Simulation summary

Compound; Symmetry; System; Method; Remark; Result; measured
trigonal TiMoS₂Se₂; #156; Moᵢ⁰, 24-atom cell; rVV10; -; maximum host-atom displacement 3.034 angstrom; -
monoclinic FeTi₂S₂Se₂; #12; (001) surface plane, 15.7 Å film; DFT-PBEsol; doubtful; specific surface energy 1.4 J/m²; -
orthorhombic HfSiO₄; #65; Va(Si)⁰, 24-atom cell, from the pure elements; DFT-PBE; -; ΔE_f 11.6 eV; -
rhombohedral SnZnSe₂; #160; -; PBE+D3(BJ); without LO-TO splitting; highest-frequency Γ mode without LO–TO splitting 240 1/cm; -
Cd2SeTe; R3m; -; HSE06@PBE; -; "calculated max. energy gap near E_F 0.909 eV; calculated energy gap between occupied and unoccupied states 0.909 eV"; -
alpha-CaF₂; -; S(F), 1 in 32; DFT-r2SCAN; -; "total spin magnetic moment of the cell 1 μB; highest spin magnetic moment among all atomic sites 0.609 μB"; -
MoS₂; -; S(Mo)⁰ in a sheet, under +1.5% of biaxial strain in its plane, 36-atom cell; HSE06@PBE; -; ionization energy 5.6 eV; -
rhombohedral ordered Cd₀.₅Hg₀.₅S; #160; (11-20) surface plane, 6.3 Å film; DFT-HSE06; -; calculated minimum direct band gap 2.167 eV; -
monoclinic NbWSi₄; #12; (100) surface plane, 4.0 Å film; DFT-PBEsol; -; density of states within about 0.2 eV of the Fermi energy 0.860 states/eV per atom; -
SnSSe; -; sheet; DFT-r2SCAN; doubtful; E_vac − E_CBM 5.2 eV; -
La3Si3Sb; P-6m2; neutral Si-on-Sb antisite, 28-atom cell; DFT (LDA); -; density of states within about 0.4 eV of the Fermi energy 0.530 states/eV per atom; -
Al; -; (311) film, about 11 Å thick, with Ti for the outermost Al; RPBE; -; net magnetic moment μ 0.2 μ_B/atom; -
MgIn2Se4; R-3m; -; rev-vdW-DF2; -; "a 4.098 angstrom; length of lattice vector c 39.86 angstrom"; a = 4.03, c = 39.7 Å
tetragonal WGeSi; #107; (100) surface plane, 8.2 Å film; RPBE; doubtful: it includes the strain energy of another functional's geometry; specific surface energy 2.1 J/m²; -
wurtzite AlAs; P63mc; (10-10) surface, 10.4 Å film; revPBE; -; E_vac − E_CBM 3.6 eV; AlAs (F-43m): electron affinity 3.5 eV (300 K)
rhombohedral ZrNb₃C₄; #166; (11-20) surface plane, 6.4 Å film; DFT-PBE; doubtful: it includes the strain energy of another functional's geometry; specific surface energy 3.1 J/m²; -
Ag2Ti2SiGe; Pmn21; (100) surface, 5.7 Å film; DFT (LDA); doubtful: it includes the strain energy of another functional's geometry; specific surface energy 1.9 J/m²; -
tetragonal ordered Ge₀.₅Si₂.₅N₄; #82; S(N) (next to 1 Ge and 2 Si), 1 in 16; SevenNet-l3i5 (machine-learned potential); -; substitution energy E_sub 3.5 eV; -
CaGa4O7; C2/c; neutral O vacancy (site 3 of 4), 24-atom cell, from the pure elements; MACE-MPA-0 (machine-learned potential); -; ΔE_f 4.5 eV; -
hexagonal CaCoAuAl₉; #187; Coᵢ⁰, 24-atom cell, from the pure elements; DFT-PBEsol; -; ΔE_f -0.2 eV; -
2H-VS2; P63/mmc; sheet, 3 layers; PBE+D3(BJ); -; workfunction 6.0 eV; -
Sr2Pt5Cd5; Amm2; neutral Sr vacancy, 36-atom cell; DFT-PBEsol; -; density of states within about 0.4 eV of the Fermi energy 0.391 states/eV per atom; -
MgNiO2; R-3m; (10-10) surface, 5.2 Å film; DFT-PBE; -; workfunction 4.7 eV; -
ZnGeN2; R-3m; neutral O interstitial, 28-atom cell, from the pure elements; DFT-PBE; -; ΔE_f 0.1 eV; -